Simulation summary

| Formula | Space group | System | Functional | Theoretical energy band gap [eV] | expt. |
|---|---|---|---|---|---|
| YIn4N5 | I4/m | - | LDA | 0.53 | - |
| zinc-blende cadmium selenide | F-43m, #216 | +1% uniaxial strain along [110], other dimensions held | PBE0 | 2.00 | unstrained CdSe (sphalerite, F-43m): band gap = 1.7 eV (300 K, direct) |
| brizziite (sodium antimonate) | - | +1% biaxial strain in the (0001) plane, other dimensions held | GGA-PBEsol | 2.60 | unstrained NaSbO3 (ilmenite, R-3): band gap = 3.6 eV |
| A15 V3Rh | - | - | r²SCAN | 0.00 | band gap = 0 eV (A15, a metal, no gap) |
| cubic cesium lead bromide | Pm-3m, #221 | +1.6% uniaxial strain along [111] | r²SCAN | 2.05 | - |
| 27R-silicon carbide | - | +4.5% uniaxial strain along [0001], other dimensions held | r²SCAN | 2.18 | unstrained SiC (6H, P63mc): band gap = 2.86 eV (298 K, indirect) |
| orthorhombic Sn9Pb3O16 | C222, #21 | - | PBE0 | 1.69 | - |
| cubic GaAl3N4 | P-43m, #215 | -0.8% biaxial strain in the (001) plane | HSE06@PBE | 4.64 | Al0.75Ga0.25N (alloy, wurtzite, P63mc): band gap = 5.25 eV (film, 300 K, deep-UV photoluminescence) |
| tetragonal germylene | P4_32_12, #96 | +2.25% shear strain between [100] and [001] | GLLB-SC | 1.94 | - |
| MnNi3O4 | P2/m | +2% biaxial strain in the (001) plane | GGA-PBE | 0.00 | - |
| MgCd3Zn2Te6 | P3m1 | - | GGA-PBEsol | 0.83 | - |
| monoclinic Zr2NbWC4 | C2/m, #12 | -2.4% uniaxial strain along [100] | r²SCAN | 0.00 | - |
| tetragonal Ba2RuTaO6 | P4/mmm, #123 | +3% biaxial strain in the (001) plane, other dimensions held | HSE | 0.00 | - |
| orthorhombic CoPdNiSi6 | Imm2, #44 | +1.6% uniaxial strain along [010] | PBEsol+SOC | 0.00 | - |
| tetragonal BaIn4 | I4/mmm, #139 | - | r2SCAN+D4 | 0.00 | - |
| thortveitite-type scandium disilicate | - | +3% biaxial strain in the (001) plane | GW (G0W0 from PBE) | 6.90 | - |